Formula, Symmetry, Theory, Remark, Result, experimental value
As1 Cu1 Fe1 O5, Pnnm, r2SCAN, -, largest atom-resolved magnetic moment 3.61 μ_B; volume magnetization μ_0M 0.00 T; energy of the lowest non-ferromagnetic order relative to the ferromagnetic state -20 meV per magnetic atom, -
Na2 Pb2 S3, R-3m, r2SCAN+rVV10, the magnetic order is undecided, largest atom-resolved magnetic moment 0.32 μ_B; volume magnetization μ_0M 0.03 T; absolute value of the spin polarization at E_F 31 %; energy of the lowest non-ferromagnetic order relative to the ferromagnetic state 0.1 meV per magnetic atom, -
pyrite-type RhO2, -, r2SCAN, -, largest atom-resolved magnetic moment 0.34 μ_B; volume magnetization μ_0M 0.33 T; absolute value of the spin polarization at E_F 30 %; energy of the lowest non-ferromagnetic order relative to the ferromagnetic state 16 meV per magnetic atom, -
Eu1 N5 Ta3, Cmcm, r2SCAN, -, largest atom-resolved magnetic moment 6.49 μ_B; volume magnetization μ_0M 0.70 T; absolute value of the spin polarization at E_F 9 %; energy of the lowest non-ferromagnetic order relative to the ferromagnetic state 5 meV per magnetic atom, -
Fe1 H1 Mn1 O4, P21, r2SCAN+U, -, largest atom-resolved magnetic moment 3.90 μ_B; volume magnetization μ_0M 0.00 T; energy of the lowest non-ferromagnetic order relative to the ferromagnetic state -49.8 meV per magnetic atom, -
B4 Ir6 Lu1 Sc1, P6/mmm, r2SCAN, -, largest atom-resolved magnetic moment 0.28 μ_B; volume magnetization μ_0M 0.00 T; absolute value of the spin polarization at E_F 0.0 %; energy of the lowest non-ferromagnetic order relative to the ferromagnetic state -2 meV per magnetic atom, -
H2 Te1 U2, I4/mmm, PBE, -, largest atom-resolved magnetic moment 1.11 μ_B; volume magnetization μ_0M 0.49 T; absolute value of the spin polarization at E_F 23 %; energy of the lowest non-ferromagnetic order relative to the ferromagnetic state 10 meV per magnetic atom, -
F1 K3 Mn2 P2, R-3m, r2SCAN, -, largest atom-resolved magnetic moment 3.99 μ_B; volume magnetization μ_0M 0.00 T; energy of the lowest non-ferromagnetic order relative to the ferromagnetic state -120 meV per magnetic atom, -
Ca1 Cs1 Cu3 F12, R-3m, r2SCAN, -, largest atom-resolved magnetic moment 1.18 μ_B; volume magnetization μ_0M 0.00 T; energy of the lowest non-ferromagnetic order relative to the ferromagnetic state -106 meV per magnetic atom, -
Ce3 Mn2 O12 Ta2, P1, PBE, -, largest atom-resolved magnetic moment 3.96 μ_B; volume magnetization μ_0M 0.00 T; absolute value of the spin polarization at E_F 0.0 %, -
Cd3 Mn2 S5, I-4m2, r2SCAN, -, largest atom-resolved magnetic moment 4.17 μ_B; volume magnetization μ_0M 0.00 T; energy of the lowest non-ferromagnetic order relative to the ferromagnetic state -130 meV per magnetic atom, -
Cl6 Co1 Tc1, P2/m, r2SCAN+U+rVV10, -, largest atom-resolved magnetic moment 2.62 μ_B; volume magnetization μ_0M 0.00 T; energy of the lowest non-ferromagnetic order relative to the ferromagnetic state -22 meV per magnetic atom, -
CeIr2Si2, P4/nmm, r2SCAN, -, largest atom-resolved magnetic moment 0.65 μ_B; volume magnetization μ_0M 0.00 T; absolute value of the spin polarization at E_F 0.0 %; energy of the lowest non-ferromagnetic order relative to the ferromagnetic state -1 meV per magnetic atom, -
Co2 Fe3 Lu1, P6/mmm, r2SCAN, -, largest atom-resolved magnetic moment 2.81 μ_B; volume magnetization μ_0M 1.50 T; absolute value of the spin polarization at E_F 48 %; energy of the lowest non-ferromagnetic order relative to the ferromagnetic state 126 meV per magnetic atom, -
Ge1 Mg1 Mn1, P4/nmm, r2SCAN, -, largest atom-resolved magnetic moment 3.58 μ_B; volume magnetization μ_0M 0.00 T; absolute value of the spin polarization at E_F 0.0 %; energy of the lowest non-ferromagnetic order relative to the ferromagnetic state -150 meV per magnetic atom, "ordered moment 2.9 μB (powder, for Mn, 2 K, neutron diffraction)"
Li1 Mn1 Se2, P-6m2, PBE, -, largest atom-resolved magnetic moment 3.83 μ_B; volume magnetization μ_0M 0.55 T; absolute value of the spin polarization at E_F 60 %; energy of the lowest non-ferromagnetic order relative to the ferromagnetic state 5 meV per magnetic atom, -
Cr1 F5 Mn1 O1, P1, r2SCAN+rVV10, -, largest atom-resolved magnetic moment 3.25 μ_B; volume magnetization μ_0M 0.00 T; energy of the lowest non-ferromagnetic order relative to the ferromagnetic state -4 meV per magnetic atom, -
Mn1 Pt1 Si1, Pnma, r2SCAN, -, largest atom-resolved magnetic moment 3.69 μ_B; volume magnetization μ_0M 0.94 T; absolute value of the spin polarization at E_F 0.0 %, "saturation moment per atom 0.9667 μB (powder, in a saturating field, 1.8 K, SQUID magnetometry)"
Rb2O3(ClO4), Amm2, HSE06, -, largest atom-resolved magnetic moment 0.31 μ_B; volume magnetization μ_0M 0.06 T, -
Co1 Rb2 S2, Ibam, r2SCAN+rVV10, -, largest atom-resolved magnetic moment 2.26 μ_B; volume magnetization μ_0M 0.00 T; energy of the lowest non-ferromagnetic order relative to the ferromagnetic state -108 meV per magnetic atom, -
Na3 Ni1 O4, Pmn21, r2SCAN+U, -, largest atom-resolved magnetic moment 2.08 μ_B; volume magnetization μ_0M 0.57 T, -
Co1 Fe4 Ir3, P4/mmm, r2SCAN, -, largest atom-resolved magnetic moment 3.32 μ_B; volume magnetization μ_0M 0.00 T; absolute value of the spin polarization at E_F 0.0 %; energy of the lowest non-ferromagnetic order relative to the ferromagnetic state -30 meV per magnetic atom, -
Mn1 O4 Zn3, P3m1, HSE06+D3, -, largest atom-resolved magnetic moment 3.94 μ_B; volume magnetization μ_0M 0.00 T; energy of the lowest non-ferromagnetic order relative to the ferromagnetic state -152 meV per magnetic atom, -
Cr6Ni16Si7, Fm-3m, r2SCAN, -, largest atom-resolved magnetic moment 3.31 μ_B; volume magnetization μ_0M 0.29 T; absolute value of the spin polarization at E_F 14 %; energy of the lowest non-ferromagnetic order relative to the ferromagnetic state -212 meV per magnetic atom, -
Co1 Fe1 Li1 O3, C2/m, r2SCAN+U, -, largest atom-resolved magnetic moment 3.97 μ_B, -
CrVO3, R-3, r2SCAN+U+rVV10, -, largest atom-resolved magnetic moment 2.40 μ_B; volume magnetization μ_0M 0.00 T; energy of the lowest non-ferromagnetic order relative to the ferromagnetic state -24 meV per magnetic atom, -
Co1 Mn1 O4 Rb2, I-4, r2SCAN, -, largest atom-resolved magnetic moment 2.86 μ_B; volume magnetization μ_0M 0.00 T; absolute value of the spin polarization at E_F 100 %; energy of the lowest non-ferromagnetic order relative to the ferromagnetic state -296.8 meV per magnetic atom, -
FeOCl·H2O, P21, PBE, -, largest atom-resolved magnetic moment 3.25 μ_B; volume magnetization μ_0M 0.00 T; energy of the lowest non-ferromagnetic order relative to the ferromagnetic state -430 meV per magnetic atom, -
Na4CuO4, Cmcm, r2SCAN+rVV10, -, largest atom-resolved magnetic moment 1.07 μ_B; volume magnetization μ_0M 0.00 T; energy of the lowest non-ferromagnetic order relative to the ferromagnetic state -19 meV per magnetic atom, -
Mn2 Ni4 Sb1 Sn1, R-3m, r2SCAN, -, largest atom-resolved magnetic moment 3.85 μ_B; volume magnetization μ_0M 0.93 T; absolute value of the spin polarization at E_F 19 %; energy of the lowest non-ferromagnetic order relative to the ferromagnetic state 20 meV per magnetic atom, -
Ba2 Cl2 Eu1 I4, Cc, PBE, -, largest atom-resolved magnetic moment 6.85 μ_B; volume magnetization μ_0M 0.19 T; energy of the lowest non-ferromagnetic order relative to the ferromagnetic state 0.0 meV per magnetic atom, -
Bi1 Fe1 O3, Pna21, r2SCAN, -, largest atom-resolved magnetic moment 3.63 μ_B; volume magnetization μ_0M 0.00 T; energy of the lowest non-ferromagnetic order relative to the ferromagnetic state -213.4 meV per magnetic atom, "Bi1 Fe1 O3 (R3c): ordered moment 3.8 μB (for Fe, approximate); Bi1 Fe1 O3 (rhombohedral R3c): saturation magnetisation 0.0149 T (film, 298 K, weak ferromagnetism, maximum field 30 kOe, substrate contribution subtracted, magnetic hysteresis loop)"